DFT results

Crystal	Symmetry	Case	Method	Remark	Maximum zone-center phonon frequency (no LO-TO splitting) [cm⁻¹]	observed
B1 TaC	-	-	GGA-PBE	without LO-TO splitting	544	-
IrSi	P213	-	GGA-PBE	without LO-TO splitting	342	-
WMoS4	P-6m2	-	LDA	without LO-TO splitting	473	-
Pb4S3Se	R-3m	-2.4% uniaxial strain along [0001], other dimensions held	GGA-PBE	without LO-TO splitting	227	-
Mg2HgZnO4	P4mm	-	GGA-PBEsol	without LO-TO splitting	556	-
RbKCl2	P4/mmm	-	GGA-PBE	without LO-TO splitting	172	-
HfZrSi2O8	I-4m2	at 12 GPa	MACE-MPA-0 (machine-learned potential)	without LO-TO splitting	1030	HfZrSi2O8 (alloy, I41/amd) at ambient pressure: highest zone-centre phonon 1014 cm⁻¹ (Raman spectroscopy)
In2GaPSb2	I-4m2	+1% uniaxial strain along [001]	GGA-PBEsol	without LO-TO splitting	284	-
Al2PAs	Pmn21	-	GGA-PBEsol	without LO-TO splitting	418	-
SnZrSi2O8	I-4m2	-	SevenNet-l3i5 (machine-learned potential)	without LO-TO splitting	969	-
Ta2NbN3	R32	-0.8% biaxial strain in the (10-10) plane	r²SCAN	without LO-TO splitting	600	-
β-CoAl	-	-	r²SCAN	without LO-TO splitting	351	-
VPBr	P-6m2	-	LDA	without LO-TO splitting	316	-
SiGe	Pmma	-1.2% biaxial strain in the (100) plane	GFN1-xTB (tight binding)	without LO-TO splitting	440	Si0.5Ge0.5 (diamond-type random alloy, Fd-3m): highest zone-centre phonon 490 cm⁻¹ (film, 300 K, Raman scattering)
Ir3NiSi4	Pm	-	SevenNet-0 (machine-learned potential)	without LO-TO splitting	350	-
SnZrO3	R3m	-	r²SCAN	without LO-TO splitting	587	-